[PET-OMat-S+D3(BJ) (machine-learned potential)] NbBiS₂Se₂ (space group Pm) (remark: without LO-TO splitting): highest zone-center phonon frequency = 387 cm-1
[DFT-PBE] HfZr2TiO8 (space group P-42m), La substituting for Zr, 1 in 4: net spin moment of the cell = 1 μB, largest spin moment on one atom = 0.080 μB
[DFT-PBEsol] NbTaLi₂O₆ (space group R3), substitutional Mo on the Nb site (Mo_Nb), substitution level 1/4: lattice constant a = 5.133 Å, lattice constant c = 13.77 Å, mean distance from the doped site to its 6 nearest neighbours = 1.957 Å, change in volume per atom = -0.385 %
[DFT-PBE] rutile-type ZrO₂, (001) surface, d_slab = 6.5 Å: calculated smallest direct gap = 4.071 eV; vs lab value: bulk ZrO2 (monoclinic, P21/c): smallest direct gap 5.3 eV (electron energy loss spectroscopy)
[PET-OMat-S (machine-learned potential)] Sn₂AgCo (space group Pmn2₁), (100) surface, d_slab = 7.8 Å: surface energy = 0.41 J/m2
[DFT-PBE] SnGeTe2 (space group R3m), (11-20) surface, 8.6 Å film: ionization energy = 4.16 eV
[DFT-PBE] NbTa₂N₃ (space group P-62m), (10-10) surface, d_slab = 4.4 Å: density of states within about 0.2 eV of the Fermi level = 1.011 states/eV per atom
[MS2] Sn₂ZrHfSe₈, 2D sheet: work function = 5.96 eV
[optB86b-vdW] marcasite-type FeSe2 (space group Pnnm), neutral Fe interstitial, 24-atom cell, Fe-rich (remark: doubtful: it includes the strain energy of another functional's geometry): formation energy = 1.57 eV
[DFT-PBE] Al₄CdZnO₈ (space group F-43m), neutral vacancy on the O sublattice (V_O) (next to 3 Al and 1 Cd), 28-site supercell: calculated widest gap near the Fermi level = 1.887 eV, calculated gap between filled and empty levels = 1.887 eV
[DFT-PBEsol] ilmenite-type BiNaO₃: calculated widest gap near the Fermi level = 1.069 eV, calculated gap between filled and empty levels = 1.069 eV; vs lab value: band gap 2.53 eV
[DFT-PBEsol] ordered Ta₀.₅Nb₀.₅P (space group Imm2), (100) surface, d_slab = 6.6 Å: mean distance to the nearest neighbour = 2.448 Å, distance between the film's outermost nuclei = 5.260 Å, shortest distance between two atoms = 2.387 Å
[DFT (LDA)] TiNiSi2, (100) film, about 8 Å thick (on the ordered crystal's own axes), with Ta for the outermost Ti: density of states within about 0.2 eV of the Fermi level = 0.505 states/eV per atom
[PET-OMat-S (machine-learned potential)] AlIn₅N₆ (space group P3m1), neutral vacancy on the In sublattice (V_In) (site 2 of 5), 36-site supercell, all Δμ = 0 relative to the elemental phases: formation energy = 5.91 eV
[PBE+rVV10L] MoSeTe (space group R3m), 2D sheet, layer count 1 (remark: doubtful: it includes the strain energy of another functional's geometry): formation energy = -0.37 eV/atom
[revPBE] AlGaInAsSb₂ (space group Cm) (remark: doubtful: it includes the strain energy of another functional's geometry): formation energy = -0.21 eV/atom